We ran DFT-r2SCAN on intermetallic PtAg8 (space group I4/mmm, tetragonal) (remark: doubtful: the k-mesh, or the interpolation on it, may be too coarse) and found that its unit cell dimension a is 8.670 Å and its unit-cell edge length c is 4.062 Å.
When the indium aluminum nitride In4AlN5 (space group R3m, rhombohedral) is calculated with DFT-r2SCAN, the unit cell dimension a is 3.442 Å, the unit-cell edge length c is 42.52 Å, the density is 6.352 g cm⁻³, the mean nearest-neighbour (NN) spacing is 2.074 Å, the minimum first-shell coordination distance d_min of N is 1.861 Å and the longest N bond length in the first coordination shell is 2.190 Å.
We ran DFT-r2SCAN on intermetallic BaMgAg2Al (space group I-4m2, tetragonal) and found that its unit cell dimension a is 4.532 Å, its unit-cell edge length c is 12.20 Å, its density is 5.360 g cm⁻³ and its mean nearest-neighbour (NN) spacing is 2.904 Å.
When ScSbO4 (space group Cmmm, orthorhombic) is calculated with DFT-r2SCAN, the unit cell dimension a is 6.612 Å, the b-axis lattice constant is 6.887 Å, the unit-cell edge length c is 3.138 Å, the density is 5.362 g cm⁻³ and the mean nearest-neighbour (NN) spacing is 1.996 Å.
When Ba2N2F (space group C2/c, monoclinic) (-2% biaxial strain parallel to (001)) is calculated with DFT-r2SCAN, the unit cell dimension a is 13.63 Å, the b-axis lattice constant is 4.097 Å, the unit-cell edge length c is 7.125 Å, the density is 5.537 g cm⁻³, the mean nearest-neighbour (NN) spacing is 2.070 Å and the minimum first-shell coordination distance d_min of N is 1.281 Å.
When intermetallic V3Al (space group P4/mmm, tetragonal) is calculated with DFT-r2SCAN, the unit cell dimension a is 3.067 Å, the unit-cell edge length c is 5.847 Å, the density is 5.429 g cm⁻³, the mean nearest-neighbour (NN) spacing is 2.578 Å, the minimum first-shell coordination distance d_min of Al is 2.697 Å and the longest Al bond length in the first coordination shell is 3.067 Å.
When GST124 (space group R3m, rhombohedral) (-1% biaxial strain parallel to (0001)) is calculated with r2SCAN+rVV10, the unit cell dimension a is 4.180 Å, the unit-cell edge length c is 43.21 Å, the density is 6.296 g cm⁻³, the mean nearest-neighbour (NN) spacing is 2.952 Å, the minimum first-shell coordination distance d_min of Sb is 2.972 Å and the longest Sb bond length in the first coordination shell is 3.165 Å. In the lab, unstrained GeSb2Te4 (stable, layered, R-3m) shows a density of 6.467 g/cm³ (calculated from lattice parameters).
We ran DFT-HSE06 on lead(IV) sulfide (space group Pnnm, orthorhombic) and found that its unit cell dimension a is 5.406 Å, its b-axis lattice constant is 7.022 Å, its unit-cell edge length c is 4.465 Å, its density is 5.316 g cm⁻³ and its mean nearest-neighbour (NN) spacing is 2.365 Å.
When magnesium metagermanate (space group P2_1/m, monoclinic) (+2.4% biaxial strain parallel to (001)) is calculated with HSE06+D3, the unit cell dimension a is 5.653 Å, the b-axis lattice constant is 3.045 Å, the unit-cell edge length c is 7.336 Å, the density is 3.872 g cm⁻³, the mean nearest-neighbour (NN) spacing is 1.799 Å and the minimum first-shell coordination distance d_min of O is 1.726 Å. In the lab, unstrained MgGeO3 (ilmenite, R-3) shows a density of 4.97 g/cm³.
We ran DFT-r2SCAN on the aluminum gallium selenide AlGaSe5 (space group I-4, tetragonal) (at p = 2 GPa) and found that its unit cell dimension a is 7.199 Å, its unit-cell edge length c is 6.366 Å, its density is 4.948 g cm⁻³, its mean nearest-neighbour (NN) spacing is 2.445 Å, its minimum first-shell coordination distance d_min of Al is 2.408 Å and its longest Al bond length in the first coordination shell is 2.408 Å.
When B2 RuZr is calculated with DFT-r2SCAN, the unit cell dimension a is 3.259 Å, the density is 9.223 g cm⁻³, the mean nearest-neighbour (NN) spacing is 2.823 Å and the mean nearest-neighbour (NN) distance of zirconium for a coordination number of 8 is 2.823 Å. Measurements on it find a = 3.253 Å (diffraction).
When intermetallic Nb3W5 (space group Pmm2, orthorhombic) is calculated with DFT-r2SCAN, the unit cell dimension a is 5.094 Å, the b-axis lattice constant is 5.152 Å, the unit-cell edge length c is 5.139 Å, the density is 14.75 g cm⁻³ and the mean nearest-neighbour (NN) spacing is 2.628 Å.